GGA-PBEsol gives Ni1 Pt1 (space group #166) (magnetic ordering: ferromagnetic) a heat of formation of 0.0 eV atom⁻¹. As measured, Ni1 Pt1 (P4/mmm) has a formation enthalpy of -0.096 eV/atom (298 K, calorimetry).
EAM (force field) predicts that Fe1 Ni1 (space group #187) has an atomic volume of 11 Å^3/atom. When Fe1 Ni1 (P4/mmm) is measured, the volume is 11.49 Å³/atom (diffraction).
PET-OMAD-S (machine-learned potential) gives TiSb (titanium monoantimonide) (space group #225) a heat of formation of -0.4 eV atom⁻¹. Experimentally, TiSb (P63/mmc) has a formation enthalpy of -127 kJ/mol (give or take 0.025, at 298 K, by direct synthesis calorimetry).
PBE+D3 gives Bi2 Ca1 Mg2 (space group #164) a hole effective mass (harmonic mean over directions) of 0.099 m_e. Experimentally, it has a hole mass of 0.46 m_e (single crystal, density-of-states mass from room-temperature Seebeck and Hall data).
AM05 gives ScAl4BN6 (space group P3m1) a theoretical band-gap energy of 2.4 eV.
GGA-PBEsol predicts that Mg2 S1 Sn2 Te3 (space group #47) has an a-axis length of 4.187 Å, a unit-cell parameter b of 6.079 Å, a c-axis lattice parameter of 8.404 Å, a theoretical density of 5.441 g/cm3, an average nearest-neighbor distance of 2.918 Å and a shortest S–neighbor distance in the first coordination shell of 2.834 Å.
GGA-PBEsol gives CaTe3 (space group P4/mmm) (remark: doubtful) a density of states within about 0.2 eV of the Fermi energy of 0.282 states/eV per atom.
TPSS predicts that BeReN2 (space group P63/mmc) has a density of states within about 0.2 eV of the Fermi energy of 0.511 states/eV per atom.
SevenNet-0 (machine-learned potential) predicts that BeMgO2 (space group P3m1) has an elastic constant C44 of 42.15 GPa, an isotropic Poisson ratio (VRH) of 0.337, an aggregate compressional wave velocity V_P of 8.446 km s⁻¹, a transverse acoustic velocity v_T in polycrystalline form of 4.190 km s⁻¹ and a θ_D from elastic constants of 660.2 K.
PBE+D3(BJ) predicts that Ga4 S2 Se1 Te1 (space group #156) (remark: without LO-TO splitting) has a highest-frequency Γ mode without LO–TO splitting of 318 cm-1.
GGA-PBE predicts that Li2ZrN2 (space group P-3m1) has a low-frequency dielectric constant of 40.
r²SCAN predicts that a freestanding sheet of CoCl₂ (cobalt chloride) (uniaxially strained in-plane by +2%, normal to a shortest lattice vector) has an E_vac − E_CBM of 5.4 eV.
HSEsol gives a freestanding sheet of Mo3 O12 W1 (uniaxially strained in-plane by +2%, normal to a shortest lattice vector) (remark: doubtful) an E_vac − E_CBM of 8.0 eV.
GGA-PBEsol predicts that Bi2 Hg1 Si1 (space group #156) (at 1.5 GPa) has an atomic volume of 33 Å^3/atom.
GGA-PBE predicts that Li6 Si1 Te8 W1 (space group #111) (under biaxial strain of +1.6% in the (001) plane) has an E_strained − E_unstrained of 0.972 meV/atom and a direction-averaged in-plane stress σ_ip (positive for tension) of 0.263 GPa.
HSE06@PBE gives H2 Hf1 O6 Sb2 (space group #164) (at 3 GPa) a theoretical band-gap energy of 4.8 eV.
LDA gives Ag6CTe (space group P-6m2) a density of states within about 0.2 eV of the Fermi energy of 0.249 states/eV per atom.
GGA-PBEsol predicts that Si2 Ta1 Zr1 (space group #123) has a θ_D from elastic constants of 354.4 K.
GGA-PBE gives Cu1 F4 In1 (space group #65) a largest atomic spin magnetic moment of 0.148 Bohr magnetons.
GGA-PBEsol predicts that Ge1 Si2 (space group #164) has an a-axis length of 3.892 Å, a c-axis lattice parameter of 9.531 Å, a theoretical density of 3.421 g/cm3 and an average nearest-neighbor distance of 2.368 Å.
optB88-vdW predicts that AgCrO₂ (silver chromite) (space group #12) has a theoretical band-gap energy of 0.8 eV. Experiment gives AgCrO2 (R-3m) a band gap of 1.68 eV.
B3LYP predicts that Hf1 O6 Sn1 Sr2 (space group #123) has a theoretical minimum direct band gap of 5.849 eV.
PBE+D3(BJ) predicts that S7 Se1 W4 (space group #160) (+1% (0001) biaxial strain, out-of-plane dimension fixed) (remark: without LO-TO splitting) has a highest-frequency Γ mode without LO–TO splitting of 422 cm-1.
AM05 gives Hg2 P2 Pb1 (space group #115) (at 1.5 GPa) a density of states within about 0.2 eV of the Fermi energy of 0.425 states/eV per atom.